Simulation summary

With BEEF-vdW, we obtain for cubic silicon pyrophosphate in Pa-3 (remark: without LO-TO splitting) an ω_max(Γ) of 1308 cm⁻¹. In experiments on it, the highest zone-centre phonon is 1234 cm⁻¹ (cubic, polycrystal, Ag mode, Raman spectroscopy).
Calculations on tetragonal copper indium telluride in I-42d with HSE06+D3 yield a K_0 of 55 GPa. In experiments on it, the bulk modulus is 45 GPa (at room temperature).
With r2SCAN+rVV10, we obtain for ilmenite magnesium metatitanate (remark: the highest of several in any direction) an ω_LO(Γ) of 820 cm⁻¹.
With r2SCAN meta-GGA, we obtain for M-type hexaferrite barium ferrite a spin magnetic moment of Fe of 3.82 μ_B and a spin magnetic moment of O of 0.42 μ_B. In the lab, it shows an ordered moment of 4.27 μB (single crystal, for Fe, 4 K, single-crystal neutron diffraction).